Computed values

MS2 predicts that Ba2SnTiO6 [P4/mmm] (at 4 GPa) has a volume of 13.1 Å^3/atom.

When unstrained LaCuS2 (P21/c) is measured, the volume is 20.70 Å³/atom (diffraction). GGA-PBEsol gives monoclinic LaCuS$_2$ (lanthanum copper sulfide) [P2$_1$/c] (-2% uniaxial strain along [010]) a volume of 19.8 Å^3/atom.

Measurements on unstrained CuCl (P63mc) find a volume of 21.25 Å³/atom (diffraction). GGA-PBE gives tetragonal CuCl (copper chloride) [I4$_1$/amd] (+2.4% uniaxial strain along [100]) a volume of 23.6 Å^3/atom.

PET-MAD-S 1.6 (machine-learned potential) gives orthorhombic HfZrTi$_2$O$_8$ (hafnium zirconium titanium oxide) [Pmm2] (at 7.5 GPa) a volume of 10.2 Å^3/atom.

GGA-PBEsol gives trigonal ZnBeSeTe [P3m1] (+1.5% biaxial strain in the (0001) plane) a volume of 22.8 Å^3/atom.

GGA-PBEsol gives rhombohedral Sc$_2$In$_2$Al$_3$N$_7$ (scandium indium aluminum nitride) [R3m] a volume of 10.4 Å^3/atom.

GGA-PBE gives monoclinic Bi$_3$SbPO$_4$Cl [Cm] a volume of 19.2 Å^3/atom.

GGA-PBEsol gives trigonal WPtTe$_4$ (tungsten platinum telluride) [P$\bar{3}$m1] a volume of 25.0 Å^3/atom.